First-principles data

Compound; Symmetry; Case; Theory; Remark; Theoretical energy gap [eV]; expt.
Sr2SnPtO6 (strontium tin platinum oxide); Fm-3m; -; rSCAN; -; 0.37; -
YFeCd5 intermetallic; P4/mmm; biaxially strained by -0.8% in the (110) plane; HSE12; not the ground state; 0.00; -
PtAg2Au2 intermetallic; Cm; keeping the PtCd2Ag2 lattice; r²SCAN; -; 0.00; -
C18H18Cl2N2O2; P-1; biaxially strained by -1% in the (010) plane; r2SCAN+D3(BJ); -; 3.06; -
molybdenum diselenide (MoSe2); R-3m; keeping the SnSe2 lattice; PBEsol+DMFT; -; 0.00; MoSe2 (P63/mmc): band gap = 1.1 eV (n-type)
Ag3Bi2 intermetallic; C2/m; keeping the Ag3In2 lattice; PBEsol; -; 0.00; -
B6P3AsSb2; P3m1; -; GW (G0W0@HSE06); -; 0.99; -
zinc nitride fluoride (Zn2NF); Fd-3m; -; HSE06; -; 0.75; Zn2NF (phase not stated): band gap = 2.8 eV
TlPtBiO6 (thallium platinum bismuth oxide); P312; biaxially strained by +1.6% in the (10-10) plane; PBEsol; -; 0.00; -
Hf2Ta3Al6 intermetallic; Cmmm; keeping the Ta3W2Al6 lattice; PBEsol; -; 0.00; -
tantalum arsenide (TaAs); I41md; uniaxial strain ε = -2% along [100]; HISS; -; 0.00; -
La2Ni4AlSi3 (lanthanum nickel aluminum silicide); P-4m2; -; BEEF-vdW; -; 0.00; -
CuGa4AlTe8 (copper gallium aluminum telluride); P-42m; -; B3LYP; -; 1.21; -
C20H8S2; P21/c; -; HSE06+D3; -; 2.67; -
CoRuCuAl2 intermetallic; P4mm; shear strain of +5.4% between the [001] and [100] directions; HSE03; -; 0.00; -
EuCoRh4P2; Immm; -; r²SCAN; -; 0.00; -
LaScO3; P2/c; on the lattice of LaLuO3; HISS; -; 5.54; unstrained LaScO3 (Pnma): band gap = 6.0 eV (onset of optical conductivity)
AlGaSbAs; Pmm2; -; PBEsol; -; 0.16; -
CH4N2Se; P-421m; +3% biaxial strain in (001), no Poisson relaxation; rVV10; -; 3.14; -
BaSrGeS4; P21/m; -; HSE06; -; 3.61; -
ZrSnS2Se2; P3m1; +2.4% biaxial strain in the (0001) plane, other dimensions held; rev-vdW-DF2; -; 0.53; -
oxygen (O); P41212; under 4 GPa; LC-ωPBE; doubtful: the step to a band edge, which was taken from another method's bands, may not hold here; 8.88; -
Sc2Ga4AlInO12; C2; -1% uniaxial strain along [100]; HSE06; -; 4.48; -
CIF3; Cmc21; +0.75% biaxial strain in the (010) plane; r2SCAN+D3(BJ); -; 3.57; -
Nb2Ti2BiSb; I4mm; on the lattice of Hf2Ti2BiSb; r²SCAN; -; 0.00; -
hexagonal close-packed nickel; -; uniaxial strain ε = +3% along [0001]; PBEsol+SOC; -; 0.00; unstrained Ni (Fm-3m): band gap = 0 eV (a metal, no gap)
zinc aluminate spinel; Fd-3m; uniaxial strain ε = -1% along [110]; LAK; -; 5.00; -
GdNi2P2 (gadolinium nickel phosphide); I4/mmm; ε = +1.6% along [100], all other strain components zero; PBEsol; -; 0.00; -
SrZn2F6 (strontium zinc fluoride); C2/m; -; HSE06; -; 6.84; -
LaNd2SnO (lanthanum neodymium tin oxide); P4/mmm; -; HISS; -; 0.00; -
LaAgSe (lanthanum silver selenide); P4/nmm; -; MS2; -; 0.00; -
Bi2Si2O7; Fd-3m; -; optB88-vdW; -; 2.82; -